Calculated properties

LDA predicts that WPt (space group Pmma) (-2% biaxial strain in the (100) plane) has a volume of 14.4 Å³/atom.

r²SCAN predicts that Sn3CuAu2 (space group Cm) (-1% biaxial strain in the (010) plane) has a volume of 21.4 Å³/atom.

Measurements on CrPO4 (Imma) find a volume of 11.74 Å³/atom (diffraction). GGA-PBEsol gives beta-chromium orthophosphate (remark: not the ground state) a volume of 10.2 Å³/atom.

LDA predicts that HgCTe2 (space group R3m) has a volume of 23.4 Å³/atom.

r2SCAN+rVV10 gives zinc silicon nitride (space group P-6m2) (at 6 GPa) a volume of 11.0 Å³/atom.

PET-OMat-S (machine-learned potential) predicts that AlSbO4 (space group C2221) (at 1.5 GPa) has a volume of 16.4 Å³/atom.

When unstrained Cu3PSe4 (Pmn21) is measured, the volume is 20.45 Å³/atom (diffraction). r²SCAN gives copper selenophosphate (space group Pmn2_1) (+1% biaxial strain in the (100) plane) a volume of 20.6 Å³/atom.

PET-OMat-S (machine-learned potential) gives SrInVO4 (space group I4mm) (at 2.5 GPa) a volume of 13.1 Å³/atom.